| Compound | Space group | Case | Theory | Remark | Result | lab value |
|---|---|---|---|---|---|---|
| rhombohedral Cd2AsCl | R-3m, rhombohedral | at 2 GPa | PBE+D3(BJ) | - | electronic density of states near the Fermi level (within about 0.2 eV) 0.205 states/eV per atom; mean Fermi velocity ⟨v_F⟩ 5.822 10⁵ m/s | - |
| rhombohedral MgGeHf2O6 | R3, rhombohedral | - | TPSS | - | electron effective mass 1.68 m0 | - |
| MgZnSe2 | R3m | - | r2SCAN | doubtful: it includes the strain energy of another functional's geometry | enthalpy of formation -1.1 eV/atom | - |
| HfZrSnSiO8 | Pmmm | - | r2SCAN | - | calculated minimum direct band gap 2.263 eV | - |
| AlAg | Pm-3m | - | SCAN | - | mean atomic volume 16 A^3/atom | AlAg (R-3m): volume 17.18 Å³/atom (diffraction) |
| rhombohedral ordered BiSbSe1.5Te1.5 | R3m, rhombohedral | (0001)-plane biaxial strain: +2% | PBE+D3(BJ) | - | mean atomic volume 30 A^3/atom | - |
| trigonal ordered In0.25Ga0.25Al0.5N | P3m1, trigonal | (0001)-plane biaxial strain: -1% | r2SCAN | - | calculated E_gap 1.5 eV | - |
| monoclinic PtPdCo2Ge4 | Pm, monoclinic | - | PBEsol | - | electronic density of states near the Fermi level (within about 0.2 eV) 0.332 states/eV per atom | - |